Simulation summary

In the lab, Au (Fm-3m) at ambient pressure shows a volume of 16.88 Å³/atom (293 K, diffraction). Au (pressurized to 2.5 GPa) was studied in PBEsol, where its cell volume per atom equals 16.8 Å3/atom. Within PBEsol, Pb6S5Se (P-3m1) is found to have a cell volume per atom of 26.1 Å3/atom. ordered Cd0.5Zn0.5Se (P3m1) (+0.5% isotropic strain within the (0001) plane) was studied in WC, where its cell volume per atom equals 25.8 Å3/atom. Within PBEsol, ordered Zr0.5Hf0.5N (P4/mmm) is found to have a cell volume per atom of 11.6 Å3/atom. Within GFN1-xTB (tight binding), PtCo3Si4 (R3) (uniaxial [0001] strain of +1%) is found to have a cell volume per atom of 12.6 Å3/atom. Within SevenNet-0 (machine-learned potential), Hf2ZrPb3O9 (P4/mmm) is found to have a cell volume per atom of 14.5 Å3/atom. Within r2SCAN, Ti3NbO8 (P2/m) (+1% isotropic strain within the (010) plane) is found to have a cell volume per atom of 10.9 Å3/atom. OsLiO3 (R-3c) was studied in r2SCAN, where its cell volume per atom equals 9.8 Å3/atom. In the lab, unstrained Li3N (P6/mmm) shows a volume of 11.36 Å³/atom (diffraction). α-Li3N (-1% isotropic strain within the (0001) plane) was studied in PBEsol, where its cell volume per atom equals 10.6 Å3/atom. TiZr2Nb2N5 (R-3m) was studied in MACE-MPA-0 (machine-learned potential), where its cell volume per atom equals 11.2 Å3/atom. A15 Cr3Ge (uniaxial [110] strain of -2%) was studied in PET-OMAD-S (machine-learned potential), where its cell volume per atom equals 11.5 Å3/atom. Co6Cu (R-3m) was studied in PBEsol, where its cell volume per atom equals 10.5 Å3/atom. ordered Sn0.75Si0.25Se2 (P-3m1) was studied in PET-MAD-S 1.6+D3(BJ) (machine-learned potential), where its cell volume per atom equals 24.8 Å3/atom. As measured, unstrained Al2O3 (C2/m) has a volume of 9.37 Å³/atom (diffraction). theta-Al2O3 (-1.6% isotropic strain within the (001) plane) was studied in PBE, where its cell volume per atom equals 9.4 Å3/atom. Within optB88-vdW, SnPTe3 (C2/m) is found to have a cell volume per atom of 35.0 Å3/atom. Within LDA, Cs2RbGe3I9 (P-3m1) is found to have a cell volume per atom of 38.8 Å3/atom. Pb2ZrRuO6 (P4/mmm) was studied in SevenNet-0 (machine-learned potential), where its cell volume per atom equals 13.9 Å3/atom. ordered Ta0.5Nb0.5Mo (P2/m) was studied in PET-MAD-S 1.6 (machine-learned potential), where its cell volume per atom equals 16.8 Å3/atom. PtTiSi (Pnma) was studied in r2SCAN, where its cell volume per atom equals 14.7 Å3/atom. W2CoGe3Si3 (I4mm) was studied in PET-OMat-S (machine-learned potential), where its cell volume per atom equals 14.1 Å3/atom. Within PBEsol, Ge2ZrSiN4 (I-4) is found to have a cell volume per atom of 14.0 Å3/atom. Within SevenNet-l3i5 (machine-learned potential), SnSi3 (P-4m2) is found to have a cell volume per atom of 24.0 Å3/atom. Measurements on unstrained H3Cu2O3Cl (R-3m) find a volume of 10.50 Å³/atom (diffraction). Within PBEsol, H3Cu2O3Cl (R-3m) (+0.8% biaxial strain in the (10-10) plane) is found to have a cell volume per atom of 10.4 Å3/atom. In3PAsSb (Cm) (-2.4% isotropic strain within the (001) plane) was studied in MACE-MPA-0 (machine-learned potential), where its cell volume per atom equals 29.9 Å3/atom. Experimentally, unstrained SnZnCu2Se4 (I-42m) has a volume of 22.93 Å³/atom (diffraction). Within PBE+D3(BJ), kesterite SnZnCu2Se4 (I-4) (-2.25% isotropic strain within the (001) plane) is found to have a cell volume per atom of 23.3 Å3/atom. AlMnRbF6 (Imma) was studied in PBE+U, where its cell volume per atom equals 15.4 Å3/atom. When unstrained CsCdCl3 (Pm-3m) is measured, the volume is 28.12 Å³/atom (diffraction). Within SevenNet-l3i5+D3(BJ) (machine-learned potential), cubic CsCdCl3 (Pm-3m) (+1.5% biaxial strain in the (001) plane) is found to have a cell volume per atom of 29.8 Å3/atom. Within PET-OMat-S (machine-learned potential), MnGeO4 (Cmmm) (+1% isotropic strain within the (001) plane) is found to have a cell volume per atom of 9.9 Å3/atom. ScYO3 (P3m1) was studied in PBE, where its cell volume per atom equals 12.6 Å3/atom. Within PET-OMAD-S (machine-learned potential), AgLiClBr (P3m1) is found to have a cell volume per atom of 24.7 Å3/atom. Within PBE, Pd4ZrCaP4 (C2/m) is found to have a cell volume per atom of 16.3 Å3/atom. As measured, ScN (Fm-3m) has a volume of 10.94 Å³/atom (diffraction). Within RPBE, h-ScN (P63/mmc) is found to have a cell volume per atom of 13.8 Å3/atom.